Simulation summary

r2SCAN predicts that LiCaAu₂P₂ (P3̄m1, no. 164) has a V/N of 19.3 Å3/atom.

r²SCAN+U predicts that NiZrCl₆ (R3̄, no. 148) has a V/N of 23.2 Å3/atom.

r²SCAN+rVV10 gives PCl₉ (C2, no. 5) a V/N of 30.2 Å3/atom.

r²SCAN+U gives NaNiRuO4 (P2/c) a V/N of 12.1 Å3/atom.

r2SCAN gives NbZn₃Ga₃ (R3̄m, no. 166) a V/N of 16.7 Å3/atom.

r2SCAN predicts that LaIrH₆ (R3̄m, no. 166) has a V/N of 9.4 Å3/atom.

r²SCAN+rVV10 predicts that Cs₂MnF₆ (Fm3̄m, no. 225) has a V/N of 19.0 Å3/atom.

r²SCAN+rVV10 predicts that WF₃ (P6₃/mcm, no. 193) (no spin) has a V/N of 13.0 Å3/atom.

r2SCAN predicts that TiNbN₂ (I4₁/amd, no. 141) has a V/N of 10.1 Å3/atom.

r2SCAN gives KCoNiAs₂ (I4̄m2, no. 119) a V/N of 19.8 Å3/atom.

PBE predicts that Mg₃Au (P6₃/mmc, no. 194) has a V/N of 20.5 Å3/atom. In the lab, it shows a volume of 19.72 Å³/atom (diffraction).

r²SCAN+U gives Y₂Cr₃O₁₂ (C222, no. 21) a V/N of 16.6 Å3/atom.

r2SCAN predicts that Cs₂ZnSiTe₄ (C222, no. 21) has a V/N of 36.2 Å3/atom.

PBE gives BaEu₂SiO₅ (I4/mcm, no. 140) a V/N of 15.0 Å3/atom.

r2SCAN gives TlInO₂F₂ (Fdd2, no. 43) a V/N of 13.3 Å3/atom.

r2SCAN predicts that BaSmIr (P4/nmm, no. 129) has a V/N of 30.4 Å3/atom.